C15 ScAl<sub>2</sub>; GGA-PBEsol; volume: 17.8 Å³/atom
ordered InSe<sub>0.25</sub>S<sub>0.75</sub> (P1, no. 1), +1.5% biaxial strain in the (001) plane; GW (G0W0@PBE); calculated band gap: 2.02 eV
GeSi3 (R3m), -0.75% biaxial strain in the (0001) plane; LDA (remark: without LO-TO splitting); top optical phonon: 510 cm-1; vs expt.: Si0.75Ge0.25 (diamond-type random alloy, Fd-3m): highest zone-centre phonon 502 cm⁻¹ (film, 300 K, Raman scattering)
Fe<sub>2</sub>RhCo (P4/mmm, no. 123); r²SCAN; calculated band gap: 0.00 eV